Calculated properties

SnWS$_2$Se$_2$ (space group P3m1, no. 156)
functional: LDA
electronic DOS in a window of about ±0.2 eV centered on the Fermi energy: 0.260 states/eV per atom

In$_3$Ga$_3$WO$_{12}$ (space group R3, no. 146)
functional: LDA
calculated band gap: 2.2 eV

KLiTa$_2$O$_6$ (space group R3, no. 146)
functional: LDA
remark: doubtful
hole eff. mass (directional harmonic avg.): 1.965 m_e

MoSeTe (space group P$\bar{6}$m2, no. 187), under biaxial strain of +2% in the (0001) plane, other dimensions fixed
functional: rev-vdW-DF2
average in-plane normal stress (+ tensile, − compressive): 3.380 GPa

rock-salt LiCl, +0.8% [001] uniaxial strain
functional: PBEsol
strain energy E$_s$: 0.124 meV atom⁻¹
applied uniaxial stress (σ > 0 for tension): 0.415 GPa

ScCuOTe (space group Pmm2, no. 25)
functional: MACE-MPA-0 (machine-learned potential)
remark: doubtful: it relaxed to a cell whose proportions differ from the given one's by over 8%
mean atomic volume: 19 Å³ per atom

HfSiC$_2$ (space group P3m1, no. 156)
functional: LDA
hole eff. mass (directional harmonic avg.): 0.804 m_e

ZnO
functional: PBE
remark: without LO-TO splitting
top zone-centre optical mode: 511 cm-1
measured: highest zone-centre phonon = 551.7 cm⁻¹ (single crystal, 10 K, inelastic neutron scattering)

K$_2$CoTiO$_4$ (space group Pmm2, no. 25), under 12 GPa
functional: PBEsol
remark: doubtful
electronic DOS in a window of about ±0.2 eV centered on the Fermi energy: 0.153 states/eV per atom
spin polarization near the Fermi level: 0.72 %
maximum local spin moment: 0.239 μ_B

Be$_3$CS (space group P3m1, no. 156)
functional: TPSS
remark: doubtful
hole eff. mass (directional harmonic avg.): 0.689 m_e

ZrPtSe$_4$ (space group P2/m, no. 10), shear strain of +1.12% between the [001] and [010] directions
functional: SevenNet-0+D3(BJ) (machine-learned potential)
strain energy E$_s$: 0.121 meV atom⁻¹
stress in shear: 0.158 GPa

NaCrN2 (space group I-42d), -1.6% biaxial strain in the (001) plane
functional: PBE
net magnetization: 0.2 μ_B/atom

TiNbSi4 (space group F222), +1.5% uniaxial strain along [001], other dimensions held
functional: PBEsol
electronic DOS in a window of about ±0.2 eV centered on the Fermi energy: 0.269 states/eV per atom
applied uniaxial stress (σ > 0 for tension): 6.282 GPa

Li$_2$CrO$_2$ (space group P$\bar{3}$m1, no. 164)
functional: MACE-MPA-0 (machine-learned potential)
remark: without LO-TO splitting
top zone-centre optical mode: 570 cm-1

wurtzite CdO
functional: r2SCAN
mean atomic volume: 16 Å³ per atom
measured: CdO (Fm-3m): volume = 12.95 Å³/atom (diffraction)

sibirskite (CaHBO$_3$), +1% equibiaxial strain in (001)
functional: HSE06@PBE
calculated band gap: 6.6 eV

Ti$_2$TaNbRu$_4$ (space group Pmmm, no. 47)
functional: r2SCAN
E$_{form}$: -0.6 eV per atom

CdZn3Te4 (space group P3m1), +2.4% biaxial strain in the (0001) plane
functional: bond-order (force field)
strain energy E$_s$: 7.699 meV atom⁻¹
average in-plane normal stress (+ tensile, − compressive): 1.701 GPa

α-MnSO$_4$, under biaxial strain of +1.5% in the (100) plane, other dimensions fixed
functional: PBE
m$_e$*: 2.03 m_e

CdZnTe$_2$ (space group P3m1, no. 156)
functional: PET-OMAD-S (machine-learned potential)
bulk modulus B$_0$: 43 GPa

CeCuZn (space group Imm2, no. 44)
functional: PET-OMat-S (machine-learned potential)
E$_{form}$: -0.2 eV per atom

NaAsF4 (space group R-3m)
functional: PET-MAD-S 1.6+D3(BJ) (machine-learned potential)
modulus of rigidity (Hill average): 20.71 GPa
VRH-averaged elastic modulus E: 56.42 GPa
C$_{11}$: 106.4 GPa
C$_{12}$: 72.06 GPa
C$_{13}$: 47.35 GPa
C$_{33}$: 82.70 GPa

LiAuSb (space group P-43m)
functional: r2SCAN
electronic DOS in a window of about ±0.4 eV centered on the Fermi energy: 0.433 states/eV per atom
total energy with respect to the F$\bar{4}$3m-ordered phase: 95.98 meV atom⁻¹

HfNbCN (space group P4/mmm, no. 123)
functional: WC
remark: doubtful: it includes the strain energy of another functional's geometry
E$_{form}$: -1.3 eV per atom

LaReSbBi (space group I4/mmm, no. 139)
functional: MACE-MPA-0 (machine-learned potential)
E$_{form}$: -0.1 eV per atom

tetragonal MoSi$_2$, +2% equibiaxial strain in (110)
functional: r2SCAN
electronic DOS in a window of about ±0.2 eV centered on the Fermi energy: 0.077 states/eV per atom

Y$_2$ScInN$_4$ (space group Cccm, no. 66)
functional: LDA
remark: doubtful: it includes the strain energy of another functional's geometry
total energy with respect to the I$\bar{4}$m2-ordered phase: -5.786 meV atom⁻¹

CsRbCl$_2$ (space group P4/mmm, no. 123), +2% equibiaxial strain in (001)
functional: PBE
m$_e$*: 0.38 m_e

Mg$_5$ZnS$_6$ (space group R3, no. 146)
functional: PBE
mean atomic volume: 23 Å³ per atom

VTaSe$_4$ (space group P$\bar{6}$m2, no. 187), -0.8% equibiaxial strain in (0001)
functional: PBEsol
electronic DOS in a window of about ±0.2 eV centered on the Fermi energy: 0.634 states/eV per atom
spin polarization near the Fermi level: -19.50 %
maximum local spin moment: 1.048 μ_B

GaZrTaO$_6$ (space group P4$_2$nm, no. 102), under 7.5 GPa
functional: HSE06@PBE
calculated minimum direct energy gap: 4.372 eV

BaSrRu$_2$O$_6$ (space group P4/mmm, no. 123), -1.5% equibiaxial strain in (001)
functional: SevenNet-l3i5 (machine-learned potential)
mean atomic volume: 13 Å³ per atom